Computed values

crystal  space group  system  method  volume [Å3/atom]  measured
Ba2SnZrO6  P4/mmm  -  SevenNet-l3i5 (machine-learned potential)  15  -
Ag  -  -  r2SCAN+rVV10  17  volume = 17.06 Å³/atom (diffraction)
ordered Ge0.75Si0.25  R3m  -  DFT (PBE)  23  -
PdNi3Si4  Pm  +2.4% uniaxial strain along [001]  PET-OMat-S (machine-learned potential)  13  -
ordered FeSe0.75Te0.25  Pmm2  +1% biaxial strain in the (001) plane  DFT (PBEsol)  16  -
delafossite CuScO2  R-3m  -  SevenNet-0 (machine-learned potential)  13  volume = 12.75 Å³/atom (diffraction)
ZnGeN2  P-6m2  at 8 GPa  DFT-LDA  11  ZnGeN2 (Pna21) at ambient pressure: volume = 11.40 Å³/atom (diffraction)
Li4H3O3Br  P2_1/m  -  DFT (PBE)  12  volume = 12.19 Å³/atom (diffraction)